## triclinic C20H10N2 [P-1]
HSE06+D3 results
volume: 10.3 Å³/atom
measured: volume = 10.24 Å³/atom (100 K, diffraction)

## tetragonal ordered LaP0.2Sb0.8 [I4/mmm], (001) biaxial strain, ε = +2.4%
PET-OMat-S (machine-learned potential) results
volume: 35.1 Å³/atom